{"compound": "pyrochlore Y₂Ti₂O₇", "space_group": "Fd3̄m", "system": "structure relaxed at the r²SCAN level", "method": "G0W0@PBE", "computed least direct gap [eV]": 4.63}
{"compound": "kesterite Ag₂ZnGeSe₄", "method": "GW (G0W0@r²SCAN)", "computed least direct gap [eV]": 1.46, "computed band gap with spin-orbit coupling [eV]": 1.43, "computed least direct gap with spin-orbit coupling [eV]": 1.43}
{"compound": "KCuVCl₅", "space_group": "C2/c", "method": "HSE06", "computed least direct gap [eV]": 1.69}
{"compound": "Rb₃NaV₂Cl₉", "space_group": "C2/m", "method": "HSE06", "computed least direct gap [eV]": 0.54}
{"compound": "Cu₂CrS₄", "space_group": "I4̄2m", "method": "GW (G0W0@r²SCAN)", "computed least direct gap [eV]": 1.35, "computed least direct gap with spin-orbit coupling [eV]": 1.35}
{"compound": "Cu₂ZnSnS₄", "space_group": "I4̄2m", "method": "GW (G0W0@r²SCAN)", "computed least direct gap [eV]": 0.99, "computed band gap with spin-orbit coupling [eV]": 0.97, "computed least direct gap with spin-orbit coupling [eV]": 0.97}
{"compound": "Ba2V4Te3O18", "space_group": "C2/c", "system": "on the r2SCAN structure", "method": "evGW0", "computed least direct gap [eV]": 5.19}
{"compound": "C₆H₄CuN₅", "space_group": "P1̄", "method": "GW (G0W0@r²SCAN)", "computed least direct gap [eV]": 3.35, "quasiparticle weight at valence top": 0.65, "quasiparticle weight at conduction bottom": 0.76, "computed band gap with spin-orbit coupling [eV]": 3.33, "computed least direct gap with spin-orbit coupling [eV]": 3.34}
{"compound": "LaCO", "space_group": "C2/m", "method": "GW (G0W0@r²SCAN)", "computed least direct gap [eV]": 5.01, "computed band gap with spin-orbit coupling [eV]": 5.01, "computed least direct gap with spin-orbit coupling [eV]": 5.01}
{"compound": "Ag2HgGeTe4", "space_group": "I-4", "method": "GW (G0W0@HSE06)", "computed least direct gap [eV]": 0.76}
{"compound": "Cu₂GaBSe₄", "space_group": "I4̄", "method": "GW (G0W0@r²SCAN)", "computed least direct gap [eV]": 2.13, "computed band gap with spin-orbit coupling [eV]": 2.09, "computed least direct gap with spin-orbit coupling [eV]": 2.09}
{"compound": "BaCu₂GeS₄", "space_group": "P3₁21", "system": "structure relaxed at the r²SCAN level", "method": "G0W0@PBE", "computed least direct gap [eV]": 2.29, "measured": "band gap 2.47 eV (powder)"}
{"compound": "NaAuPaTe₃", "space_group": "P2₁/m", "method": "HSE06", "computed least direct gap [eV]": 0.81}
{"compound": "chalcopyrite CuInTe₂", "system": "lattice parameters and atomic positions from r2SCAN+rVV10", "method": "G0W0@PBE", "computed least direct gap [eV]": 0.79, "measured": "band gap 0.96 eV"}
{"compound": "Mn(CO₃)(O₂)", "space_group": "P1", "method": "HSE06", "computed least direct gap [eV]": 2.33}
{"compound": "Rb₂Cu₂TiS₄", "space_group": "P4₂/mcm", "system": "structure relaxed at the r²SCAN level", "method": "G0W0@r²SCAN", "computed least direct gap [eV]": 3.25}
{"compound": "half-Heusler YNiSb", "system": "structure relaxed at the r²SCAN level", "method": "G0W0@r²SCAN, plus r²SCAN's shift by spin-orbit coupling", "computed least direct gap [eV]": 1.28}
{"compound": "Cu₂HgSnTeSe₃", "space_group": "Cm", "method": "GW (G0W0@HSE06)", "computed least direct gap [eV]": 0.37}
{"compound": "Na₂Ti₆O₁₃", "space_group": "C2/m", "system": "structure relaxed at the r²SCAN level", "method": "evGW0", "computed least direct gap [eV]": 5.17, "measured": "band gap 3.5 eV (powder)"}
{"compound": "ScTa₆Cl₁₈", "space_group": "R3̄", "method": "HSE06", "computed least direct gap [eV]": 0.71, "computed band gap with spin-orbit coupling [eV]": 0.69}
{"compound": "CuCdAlS3", "space_group": "Cm", "method": "GW (G0W0@r²SCAN)", "computed least direct gap [eV]": 2.05, "computed band gap with spin-orbit coupling [eV]": 2.04, "computed least direct gap with spin-orbit coupling [eV]": 2.04}
{"compound": "CdZnO₂", "space_group": "Pna2₁", "method": "GW (G0W0@r²SCAN)", "computed least direct gap [eV]": 1.77, "computed band gap with spin-orbit coupling [eV]": 1.75, "computed least direct gap with spin-orbit coupling [eV]": 1.75}
{"compound": "CaAg2F6", "space_group": "P-1", "method": "HSE06", "computed least direct gap [eV]": 2.94}
{"compound": "NaCu₃F₈", "space_group": "C2/m", "method": "r²SCAN", "computed least direct gap [eV]": 0.17}
{"compound": "KAg₂SbS₄", "space_group": "I4̄2m", "system": "lattice parameters and atomic positions from r2SCAN+rVV10", "method": "G0W0@r²SCAN, plus r²SCAN's shift by spin-orbit coupling", "computed least direct gap [eV]": 2.47}
{"compound": "Na3CrPu2Te6", "space_group": "C2/m", "method": "HSE06", "computed least direct gap [eV]": 1.14}
{"compound": "SrAg₂GeS₄", "space_group": "I222", "method": "GW (G0W0@r²SCAN)", "computed least direct gap [eV]": 2.17, "computed band gap with spin-orbit coupling [eV]": 1.74, "computed least direct gap with spin-orbit coupling [eV]": 2.17, "measured": "SrAg2GeS4 (tetragonal Ag2BaGeS4 type, I-42m): band gap 1.73 eV (powder, diffuse reflectance)"}
{"compound": "LiLa₂TaO₆", "space_group": "P2₁/c", "method": "GW (G0W0@r²SCAN)", "computed least direct gap [eV]": 6.18, "computed band gap with spin-orbit coupling [eV]": 6.11, "computed least direct gap with spin-orbit coupling [eV]": 6.14}
{"compound": "Hf₂Ni₂InBi", "space_group": "I4̄2d", "method": "GW (G0W0@r²SCAN)", "computed least direct gap [eV]": 0.50, "computed band gap with spin-orbit coupling [eV]": 0.45, "computed least direct gap with spin-orbit coupling [eV]": 0.45}
{"compound": "LaCuOS", "space_group": "P4/nmm", "system": "on the r2SCAN structure", "method": "G0W0@HSE06", "computed least direct gap [eV]": 3.46, "measured": "band gap 3.1 eV (ZrCuSiAs type, direct)"}
{"compound": "CaAg₆F₁₂", "space_group": "P1̄", "method": "r²SCAN", "computed least direct gap [eV]": 0.53}
{"compound": "CrON", "space_group": "C2/m", "method": "HSE06", "computed least direct gap [eV]": 1.35}